First-principles data

## Ti2TcNi (Fm-3m)
DFT-r2SCAN results
largest atomic moment: 0.41 μB
magnetisation: 0.00 T
size of the spin polarisation at Fermi level: 0.00 %
lead of parallel spins over the best other order: -5 meV per magnetic atom

## Gd3AlO (Pm-3m)
DFT-r2SCAN results
largest atomic moment: 7.02 μB
magnetisation: 0.00 T
size of the spin polarisation at Fermi level: 0.00 %
lead of parallel spins over the best other order: -17 meV per magnetic atom

## MnSnF6 (R-3)
DFT-r2SCAN results
largest atomic moment: 4.24 μB
magnetisation: 0.00 T
lead of parallel spins over the best other order: -5 meV per magnetic atom

## Ti3NbO8 (P2/m)
DFT-r2SCAN results
remark: the magnetic order is undecided
largest atomic moment: 0.11 μB
magnetisation: 0.05 T
size of the spin polarisation at Fermi level: 64 %
lead of parallel spins over the best other order: 2 meV per magnetic atom

## CrNiAs (P-62m)
DFT-r2SCAN results
largest atomic moment: 3.19 μB
magnetisation: 0.91 T
size of the spin polarisation at Fermi level: 17 %
lead of parallel spins over the best other order: 79 meV per magnetic atom
observed: ordered moment 1.25 μB (powder, for Cr, neutron diffraction), saturation moment per atom 0.3713 μB (powder, 4.2 K, SQUID magnetometry)

## spinel cobalt gallate
r2SCAN+U results
largest atomic moment: 2.52 μB
magnetisation: 0.00 T
lead of parallel spins over the best other order: -9 meV per magnetic atom

## Fe5B6 (Cmmm)
DFT-r2SCAN results
largest atomic moment: 1.90 μB
magnetisation: 1.22 T
size of the spin polarisation at Fermi level: 45 %
lead of parallel spins over the best other order: 7 meV per magnetic atom

## MnAl3 (Pm-3m)
DFT-r2SCAN results
largest atomic moment: 3.36 μB
magnetisation: 0.00 T
size of the spin polarisation at Fermi level: 0.00 %
lead of parallel spins over the best other order: -67 meV per magnetic atom

## Sc3Co3Al (Cmcm)
DFT-r2SCAN results
largest atomic moment: 1.10 μB
magnetisation: 0.00 T
size of the spin polarisation at Fermi level: 0.00 %
lead of parallel spins over the best other order: -17 meV per magnetic atom

## Cs3MnF7 (P4/mbm)
HSEsol results
remark: the magnetic order is undecided
largest atomic moment: 2.49 μB
magnetisation: 0.16 T
lead of parallel spins over the best other order: 0.0 meV per magnetic atom

## gadolinium tungstate (Pbcn)
DFT-r2SCAN results
remark: the magnetic order is undecided
largest atomic moment: 6.86 μB
magnetisation: 0.00 T
lead of parallel spins over the best other order: 0.0 meV per magnetic atom

## MgNi4Pt (F-43m)
DFT-r2SCAN results
largest atomic moment: 0.60 μB
magnetisation: 0.37 T
size of the spin polarisation at Fermi level: 65 %
lead of parallel spins over the best other order: 12 meV per magnetic atom